Computed values

ZrSnSe4 in P-3m1, +2% biaxial strain in the (0001) plane
functional: PET-OMat-S+D3(BJ) (machine-learned potential)
V/N: 25.8 Å^3/atom

CrN in P-6m2, -2.4% biaxial strain in the (11-20) plane
functional: GGA-PBE
V/N: 7.8 Å^3/atom
lab value: unstrained CrN (Fm-3m): volume 8.92 Å³/atom (diffraction)

Hg2ZnTe3 (mercury zinc telluride) in C2, no. 5
functional: HSE06@PBE
computed band-gap energy: 0.78 eV

GeTi2O6 in C222, on the lattice of GeHf2O6
functional: r²SCAN
hole effective mass (harmonic mean over directions): 2.512 m_e

rock-salt lead selenide, +0.5% (111) biaxial strain
functional: GFN1-xTB (tight binding)
V/N: 26.1 Å^3/atom
lab value: unstrained PbSe (Fm-3m): volume 28.71 Å³/atom (diffraction)

InGa2N3 in P63mc, +1% uniaxial strain along [11-20]
functional: r²SCAN
V/N: 12.9 Å^3/atom

cubic strontium titanate, +2% (111) biaxial strain
functional: PBE+D2
wavenumber of the lowest-lying optical phonon at the Brillouin zone centre (negative if imaginary): -174.4 cm⁻¹
relative permittivity ε_r (electronic contribution, averaged over directions): 6.344
direction-averaged n(0): 2.519
lab value: unstrained SrTiO3 (Pm-3m): electronic permittivity 6.2 (square of refractive index), refractive index 2.409 (single crystal, at 589 nm, Verneuil boule)

HfZrNb2N4 (hafnium zirconium niobium nitride) in Pmm2, no. 25, -2% (001) biaxial strain
functional: GGA-PBEsol
electronic DOS in a window of about ±0.2 eV centered on the Fermi energy: 0.417 states/eV per atom
energy relative to the unstrained structure: 18.05 meV per atom
mean in-plane stress (negative in compression): -13.45 GPa

Ti3Mo3SiGe2 in P-62m, no. 189
functional: PET-OMat-S (machine-learned potential)
V/N: 15.6 Å^3/atom

ZrCuSiAs-type LaMnAsO in P4/nmm, no. 129, under an applied pressure of 4 GPa
functional: GGA-PBEsol
largest atomic spin magnetic moment: 2.990 μB
lab value: LaMnAsO (ZrCuSiAs type, P4/nmm) at ambient pressure: ordered moment 3.34 μB (for Mn, G-type antiferromagnetic, approximate value)

ordered Hg0.5Zn0.5Se in P-3m1, no. 164
functional: r2SCAN+D3(BJ)
remark: doubtful: it includes the strain energy of another functional's geometry
ΔH_f: -0.36 eV atom⁻¹

defect chalcopyrite HgGa2Se4 in I-4, +1% biaxial strain in the (001) plane
functional: r²SCAN
hole effective mass (harmonic mean over directions): 0.301 m_e
energy relative to the unstrained structure: 0.598 meV per atom
mean in-plane stress (negative in compression): 0.412 GPa

vacancy-ordered double perovskite rubidium hexaiodoplatinate
functional: GGA-PBEsol
remark: without LO-TO splitting
highest optical phonon frequency at Γ: 184 cm⁻¹

WTi3O8 (tungsten titanium oxide) in P2/m, no. 10, under an applied pressure of 7.5 GPa
functional: GGA-PBEsol
computed band-gap energy: 0.00 eV

In3Ga3WO12 (indium gallium tungsten oxide) in R3, no. 146, +2% (0001) biaxial strain, out-of-plane dimension fixed
functional: HSE06@PBE
computed smallest valence-to-conduction band gap at the same k-point: 3.275 eV

Na4LiCoO4 (sodium lithium cobalt oxide) in Pmn21, no. 31
functional: r²SCAN
largest atomic spin magnetic moment: 2.860 μB

MgBe2P2 (magnesium beryllium phosphide) in P-3m1, no. 164
functional: PBEsol+D3
computed band-gap energy: 0.48 eV

TaWN2 in Cm
functional: r²SCAN
mean bond length between the W site and its 4 nearest neighbours: 2.029 Å

L12 TiNi3 in Pm-3m, no. 221
functional: GGA-PBEsol
remark: doubtful
electronic DOS in a window of about ±0.2 eV centered on the Fermi energy: 0.241 states/eV per atom

BaSrHfPbO6 in Pmm2, no. 25
functional: SevenNet-0 (machine-learned potential)
V/N: 15.3 Å^3/atom

CdZnAsBr in R3m
functional: PBEsol+D3
remark: doubtful
C11: 73.13 GPa
C12: 80.43 GPa
C13: 18.93 GPa
C33: 39.02 GPa
C44: 6.22 GPa

CrAlO2Cl2 in Pmm2, no. 25
functional: LDA+U
V/N: 14.7 Å^3/atom

Hf2TiIrSi4 (hafnium titanium iridium silicide) in Pm, no. 6, uniaxial strain ε = -0.75% along [010]
functional: GGA-PBEsol
V/N: 15.4 Å^3/atom

Ti3Co3GeSi2 in P-6
functional: GGA-PBEsol
electronic DOS in a window of about ±0.2 eV centered on the Fermi energy: 0.747 states/eV per atom

ordered Hf0.75Zr0.25O2 in I-42m, no. 121, uniaxial strain ε = -1% along [001]
functional: GGA-PBEsol
effective mass of electrons: 0.79 m_e

Sn2Ge2SeTe3 in Cm, no. 8
functional: PET-OMat-S (machine-learned potential)
V/N: 29.8 Å^3/atom

ordered Mg0.5Cd0.5Te in P-4m2, no. 115, under uniaxial strain of -2.4% in the [001] direction, other dimensions fixed
functional: PET-OMat-S (machine-learned potential)
wavenumber of the lowest-lying optical phonon at the Brillouin zone centre (negative if imaginary): 41.46 cm⁻¹

MnFe2Pt3Ni6 in Pmm2
functional: GGA-PBEsol
maximum distance from Mn to its first-shell neighbors: 2.605 Å

Sc2AlSb3 (scandium aluminum antimonide) in P-6m2, no. 187
functional: PBE+rVV10L
remark: doubtful: it includes the strain energy of another functional's geometry
ΔH_f: -0.50 eV atom⁻¹

ordered In0.5Ga0.5Te in P63mc, no. 186
functional: PBE+D3(BJ)
V/N: 32.6 Å^3/atom

layered lithium niobite
functional: HSE06@PBE
computed smallest valence-to-conduction band gap at the same k-point: 2.412 eV

Mg2CdZnO4 (magnesium cadmium zinc oxide) in P3m1, no. 156
functional: PBE+U
V/N: 13.3 Å^3/atom